Computed values

Calculations on KCr$_{4}$Mn$_{3}$O$_{12}$ (Im$\bar{3}$, no. 204) with PBE+U yield a cell volume per atom of 10 Å3/atom. Calculations on SnCdSe$_{2}$ (P4/mmm, no. 123) (-2.4% uniaxial strain along [001]) with MS2 yield a cell volume per atom of 24 Å3/atom. Calculations on AuCuSn$_{8}$ (C222, no. 21) (+0.5% uniaxial strain along [010]) with DFT-PBE (remark: doubtful: the k-mesh, or the interpolation on it, may be too coarse) yield a cell volume per atom of 26 Å3/atom. With DFT-PBEsol, we obtain for Ba$_{2}$TiSnO$_{6}$ (P4/mmm, no. 123) (-0.8% biaxial strain in the (100) plane) a cell volume per atom of 13 Å3/atom. With DFT-r2SCAN, we obtain for MoSiC$_{2}$ (P3m1, no. 156) (+2% biaxial strain in the (10-10) plane) a cell volume per atom of 12 Å3/atom. With SevenNet-0+D3(BJ) (machine-learned potential), we obtain for ordered HfS$_{1.2}$Se$_{0.8}$ (P3m1, no. 156) (+2% biaxial strain in the (0001) plane) a cell volume per atom of 23 Å3/atom. In the lab, Li2CO3 (C2/c) shows a volume of 9.73 Å³/atom (diffraction). With MACE-MPA-0 (machine-learned potential), we obtain for Li$_{2}$CO$_{3}$ (lithium carbonate) (P6$_{3}$/mcm, no. 193) a cell volume per atom of 8 Å3/atom. Calculations on Na$_{2}$ZnSe$_{2}$ (Ibam, no. 72) with DFT (LDA) yield a cell volume per atom of 22 Å3/atom. Measurements on unstrained Ag (Fm-3m) find a volume of 17.06 Å³/atom (diffraction). Calculations on Ag (elemental silver) (Fm$\bar{3}$m, no. 225) (+2.4% uniaxial strain along [110]) with EAM (force field) yield a cell volume per atom of 17 Å3/atom. With DFT-PBE, we obtain for Lu$_{5}$V$_{2}$C$_{7}$ (Cmmm, no. 65) a cell volume per atom of 13 Å3/atom. With r2SCAN+rVV10, we obtain for MgCdPb$_{2}$O$_{4}$ (I4mm, no. 107) (+0.8% biaxial strain in the (001) plane) a cell volume per atom of 18 Å3/atom. Calculations on B2 IrAl (Pm-3m) with DFT-PBEsol yield a cell volume per atom of 13 Å3/atom.